{"formula": "ZrW3TiC5", "sg": "R3m", "case": "+1.2% biaxial strain in the (0001) plane", "xc": "GGA-PBEsol", "electronic DOS in a window of about ±0.2 eV centered on the Fermi energy [states/eV per atom]": 0.413, "average of the two in-plane principal stresses (tension taken as positive) [GPa]": 6.248}
{"formula": "Lu2BiLaO6", "sg": "P-3m1", "xc": "SevenNet-0 (machine-learned potential)", "G_VRH [GPa]": 53.16, "E_VRH [GPa]": 141.2, "elastic stiffness coefficient c11 [GPa]": 219.0, "elastic stiffness coefficient c12 [GPa]": 125.4, "elastic stiffness coefficient c13 [GPa]": 89.55, "elastic stiffness coefficient c33 [GPa]": 191.4}
{"formula": "InBi2SbTe6", "case": "two-dimensional crystal", "xc": "HSE03", "remark": "doubtful", "E_vac − E_VBM [eV]": 5.49}
{"formula": "AlGdO3", "sg": "P3m1", "xc": "SevenNet-0 (machine-learned potential)", "elastic stiffness coefficient c44 [GPa]": 38.61, "Poisson's ratio (Hill)": 0.280, "longitudinal sound speed in the polycrystalline material [km s⁻¹]": 3.617, "transverse sound velocity vt of the polycrystalline aggregate [km s⁻¹]": 1.998, "elastic Debye temperature θD [K]": 283.6, "experiment": "AlGdO3 (perovskite structure, Pnma): longitudinal speed of sound = 6.75 km/s (polycrystal); AlGdO3 (perovskite, Pnma): transverse speed of sound = 4.02 km/s (isotropic aggregate value)"}
{"formula": "La2AsF2Cl", "sg": "P4mm", "xc": "GGA-PBE", "average volume per atom [Å³/atom]": 20.7}
{"formula": "Ti4NbN5", "sg": "R-3m", "xc": "GGA-PBEsol", "formation energy [eV per atom]": -1.78}
{"formula": "Bi3Te2Se", "sg": "P3m1", "case": "-2.4% biaxial (0001) strain at constant perpendicular cell length", "xc": "PBEsol+D3", "calculated electronic band gap [eV]": 0.20}
{"formula": "ordered Mo0.5W0.5Te2", "sg": "P-6m2", "xc": "TPSS", "average electron effective mass [m_0]": 0.45}
{"formula": "ordered Zn0.75Hg0.25Te", "sg": "R3m", "xc": "GGA-PBEsol", "average volume per atom [Å³/atom]": 29.6}
{"formula": "zinc-blende CdS", "sg": "F-43m", "case": "3 GPa", "xc": "r²SCAN", "remark": "doubtful: it includes the strain energy of another functional's geometry", "ΔH relative to the wurtzite (B4) phase [meV per atom]": 2.06}
{"formula": "Ge6SiC5", "sg": "Cm", "case": "8 GPa", "xc": "GGA-PBEsol", "average volume per atom [Å³/atom]": 12.5}
{"formula": "hexagonal BN", "case": "uniaxial strain ε = -0.75% along [0001]", "xc": "HSE06@PBE", "calculated minimum direct band gap [eV]": 4.769, "experiment": "BN (hexagonal layered, P63/mmc): smallest direct gap = 6.36 eV (film, 300 K, photocurrent excitation spectroscopy)"}